Simulation summary

crystal, space group, theory, result, expt.
KNiRuO4, P-1, PBE+U, largest atom-resolved magnetic moment 1.65 μB; saturation magnetic polarisation J_s 0.00 T; energy of the lowest non-ferromagnetic order relative to the ferromagnetic state -169 meV per magnetic atom, -
KCo2ScSe4, P-3m1, r2SCAN+rVV10, largest atom-resolved magnetic moment 2.31 μB; saturation magnetic polarisation J_s 0.00 T; energy of the lowest non-ferromagnetic order relative to the ferromagnetic state -94 meV per magnetic atom, -
CoWCl5, "C2/m, #12", r2SCAN+U+rVV10, largest atom-resolved magnetic moment 2.64 μB; saturation magnetic polarisation J_s 0.00 T; energy of the lowest non-ferromagnetic order relative to the ferromagnetic state -20 meV per magnetic atom, -
CaMn2Ge2, "I4/mmm, #139", DFT (PBE), largest atom-resolved magnetic moment 2.94 μB; saturation magnetic polarisation J_s 0.00 T; Fermi-level spin polarization magnitude 0.0 %; energy of the lowest non-ferromagnetic order relative to the ferromagnetic state -31 meV per magnetic atom, "ordered moment 2.7 μB (for Mn, roughly, at 2 K, by neutron diffraction)"
AgCoF5, "C2/c, #15", PBE+U, largest atom-resolved magnetic moment 2.94 μB; saturation magnetic polarisation J_s 0.00 T; energy of the lowest non-ferromagnetic order relative to the ferromagnetic state -63 meV per magnetic atom, -
AgTcCl6, "P-1, #2", r2SCAN+rVV10, largest atom-resolved magnetic moment 1.66 μB; saturation magnetic polarisation J_s 0.13 T; Fermi-level spin polarization magnitude 100 %; energy of the lowest non-ferromagnetic order relative to the ferromagnetic state 13 meV per magnetic atom, -
EuHfO3, Pm-3m, r2SCAN+rVV10, largest atom-resolved magnetic moment 6.88 μB; saturation magnetic polarisation J_s 1.18 T; energy of the lowest non-ferromagnetic order relative to the ferromagnetic state 3 meV per magnetic atom, -
AlCrO3, "R32, #155", r2SCAN+U, largest atom-resolved magnetic moment 2.40 μB; saturation magnetic polarisation J_s 0.00 T; energy of the lowest non-ferromagnetic order relative to the ferromagnetic state -35 meV per magnetic atom, -
CaIrO3-type NaCoF3, -, r2SCAN+U, largest atom-resolved magnetic moment 2.63 μB; saturation magnetic polarisation J_s 0.00 T; energy of the lowest non-ferromagnetic order relative to the ferromagnetic state -9 meV per magnetic atom, "NaCoF3 (Pnma): ordered moment 2.89 μB (for Co, 4 K, powder neutron diffraction)"
WMnCo2, "Fm-3m, #225", DFT (r2SCAN), largest atom-resolved magnetic moment 3.52 μB; saturation magnetic polarisation J_s 1.54 T; Fermi-level spin polarization magnitude 34 %; energy of the lowest non-ferromagnetic order relative to the ferromagnetic state 123.2 meV per magnetic atom, -
Fe11O16, "P2/m, #10", r2SCAN+U, largest atom-resolved magnetic moment 3.97 μB; saturation magnetic polarisation J_s 0.55 T; energy of the lowest non-ferromagnetic order relative to the ferromagnetic state -249 meV per magnetic atom, -
Fe8O9, "P-3, #147", r2SCAN+U, largest atom-resolved magnetic moment 3.97 μB; saturation magnetic polarisation J_s 0.00 T; energy of the lowest non-ferromagnetic order relative to the ferromagnetic state -44 meV per magnetic atom, -